Within hybrid DFT (HSE06), Sc2InAlN4 (Pm, monoclinic) (+1.5% biaxial strain parallel to (010)) is found to have a computed minimum direct band gap of 2.959 eV.
Within hybrid DFT (HSE06), LiNbO3-type MgSiO3 (at p = 1.5 GPa) is found to have a computed minimum direct band gap of 7.701 eV. Experimentally, MgSiO3 (enstatite, Pbca) at ambient pressure has a band gap of 8.8 eV (300 K, normal-incidence specular reflectance).
Within LMBJ, Mg3BN3 (P4/mmm, tetragonal) (at p = 5 GPa) is found to have a computed minimum direct band gap of 1.324 eV.
MgTe (F-43m, cubic) (constrained to the MnTe lattice) was studied in DFT (LDA), where its computed minimum direct band gap equals 2.357 eV. Experimentally, unstrained MgTe (F-43m) has a band gap of 3.6 eV.
MgHgZn2Se4 (P-4m2, tetragonal) (-4.5% biaxial strain parallel to (001)) was studied in WC, where its computed minimum direct band gap equals 0.527 eV.
BaMgAsBr (P4/nmm, tetragonal) was studied in DD-RSH-CAM, where its computed minimum direct band gap equals 2.268 eV.
LaTaO4 (Cmc21) was studied in RS-DDH+SOC, where its computed minimum direct band gap equals 5.428 eV.
Within DFT (r2SCAN), Ga6Se5S (P3m1, trigonal) (uniaxial ε_[1-100] = +2.4%, ε_⊥ = 0) is found to have a computed minimum direct band gap of 1.227 eV.
Pb3CdSnS5 (R3m, rhombohedral) (under uniaxial strain of +1% in the [0001] direction) was studied in RS-DDH, where its computed minimum direct band gap equals 0.684 eV.
Ag2SeO4 (Fddd, orthorhombic) was studied in r²SCAN0+SOC, where its computed minimum direct band gap equals 3.279 eV.
Within hybrid DFT (HSE06), Mg2ZnO3 (P-6m2, hexagonal) (+2% biaxial strain parallel to (0001)) is found to have a computed minimum direct band gap of 4.168 eV.
Within DD-r²SCANH, MgTiIrGa (F-43m, cubic) (under uniaxial strain of +1% in the [111] direction) is found to have a computed minimum direct band gap of 1.582 eV.
ScZrTaO6 (P42nm, tetragonal) (under biaxial strain of +2.4% in the (001) plane, other dimensions fixed) was studied in B1WC, where its computed minimum direct band gap equals 4.716 eV.
Y2AlInBr8 (P-1) was studied in DSH, where its computed minimum direct band gap equals 3.267 eV.
CaZn3O4 (Amm2) was studied in M08-SO, where its computed minimum direct band gap equals 5.297 eV.
Ba2MgS2Br2 (I4/mmm) (+2% biaxial strain in the (100) plane) was studied in r²SCAN+D3(BJ), where its computed minimum direct band gap equals 3.173 eV.